Computed values

We ran PET-MAD-S 1.6 (machine-learned potential) on Sr$_{2}$Cs$_{5}$As$_{3}$ (space group I4/mmm) ((100) biaxial strain, ε = +0.75%) and found that its atomic volume is 43 Å^3/atom.

We ran GGA-PBEsol on Ta3Ga (space group Cmmm) and found that its atomic volume is 17 Å^3/atom.

When VF2 (space group P42/mnm) (+1% biaxial strain in the (001) plane) is calculated with PW91, the minimum optical phonon frequency ω$_{min}$ at the Γ point (imaginary modes negative) is 39.30 cm-1.

We ran LDA on H$_{2}$TaNbO$_{6}$ (space group R-3) and found that its atomic volume is 9 Å^3/atom.

When wurtzite AlN (space group P63mc) (+1.6% uniaxial strain along [11-20]) is calculated with GGA-PBEsol, the minimum optical phonon frequency ω$_{min}$ at the Γ point (imaginary modes negative) is 235.2 cm-1 and the mean electronic dielectric constant ε$_{∞}$ is 4.580. Experimentally, unstrained AlN (P63mc) has an electronic permittivity of 4.6.

When VPtS2Se2 (space group P2/m) is calculated with LDA (VWN), the magnetic moment is 0.2 μB/atom.

When β-FeTe is calculated with rVV10, the magnetic moment is 1.0 μB/atom.

When Ti$_{2}$Mn$_{4}$O$_{9}$F$_{2}$ (space group C2/m) is calculated with PBE+U, the magnetic moment is 0.9 μB/atom.

When K$_{3}$As$_{5}$O$_{9}$ (space group P31m) is calculated with GGA-PBEsol (remark: doubtful), the hole effective mass (harmonic mean over directions) is 2.006 m₀.

We ran LDA on VAsCl (space group P3m1) (+3% biaxial strain in the (0001) plane) and found that its magnetic moment is 0.0 μB/atom.

We ran GGA-PBE on GaIn$_{2}$SbAs$_{2}$ (space group P3m1) and found that its computed E$_{g}$ is 0.0 eV.

We ran PBEsol+SOC on vacancy-ordered double perovskite Cs$_{2}$TeI$_{6}$ and found that its computed E$_{g}$ is 0.9 eV. As measured, it has an optical gap of 1.52 eV (optical).

When Sn$_{3}$TiS$_{5}$Se$_{3}$ (space group P3m1) (-1.2% axial strain in the [1-100] direction) is calculated with PET-OMAD-S+D3(BJ) (machine-learned potential), the atomic volume is 21 Å^3/atom.

When SnPbS$_{2}$ (space group R3m) (at the lattice parameters of PbHgS$_{2}$) is calculated with GGA-PBE, the DOS within ~0.2 eV of E$_{F}$ is 0.195 states/eV per atom and the average Fermi velocity is 2.996 10⁵ m/s.

When beta-tin Ge (space group I4$_{1}$/amd) is calculated with PET-OMat-S (machine-learned potential), the atomic volume is 19 Å^3/atom. When Ge (Fd-3m) is measured, the volume is 22.63 Å³/atom (diffraction).

When cinnabar-type HgSe (space group P3$_{1}$21) is calculated with GGA-PBEsol, the mass density is 9.199 g/cc, the mean nearest-neighbour (NN) spacing is 2.558 Å, the lattice parameter a is 4.246 Å, the lattice constant c is 9.698 Å and the ⟨d$_{NN}$⟩ (Se site, 4-fold coordination) is 2.770 Å. Experiment gives HgSe (tiemannite, F-43m) a density of 8.266 g/cm³.

We ran GGA-PBEsol on Pt6CoNiSi8 (space group Cm) (+1% biaxial strain in the (001) plane) and found that its computed E$_{g}$ is 0.0 eV.

We ran r²SCAN on GaNiBO$_{4}$ (space group Pnma) and found that its magnetic moment is 0.0 μB/atom.

When a two-dimensional crystal of Ga$_{5}$In$_{3}$Se$_{8}$ (biaxial in-plane strain ε = +2%) is calculated with r2SCAN+D3(BJ), the ionization potential is 6.0 eV.

When Ba3Zr2TiO9 (space group P4/mmm) (+0.5% uniaxial strain along [110]) is calculated with GGA-PBEsol, the computed E$_{g}$ is 1.8 eV.

We ran rev-vdW-DF2 on GeSiC$_{2}$ (space group P-6m2) and found that its hole effective mass (harmonic mean over directions) is 0.521 m₀, its polycrystalline shear modulus in the Voigt-Reuss-Hill approximation is 51.64 GPa, its Hill Young's modulus E$_{H}$ is 128.8 GPa, its second-order elastic constant C$_{11}$ is 470.8 GPa and its second-order elastic constant C$_{12}$ is 156.0 GPa.

We ran LDA on CdCuPb2O4 (space group P4/mmm) and found that its atomic volume is 16 Å^3/atom.

We ran GGA-PBE on InNi$_{6}$As (space group P4/mmm) (+2.4% equibiaxial strain in (100), other strain components zero) and found that its computed E$_{g}$ is 0.0 eV.

When Cu$_{5}$CdO$_{6}$ (space group P3m1) (at the lattice parameters of MgCu$_{5}$O$_{6}$) is calculated with GGA-PBE (remark: doubtful), the largest local spin magnetic moment μ$_{spin}$ is 0.281 μB.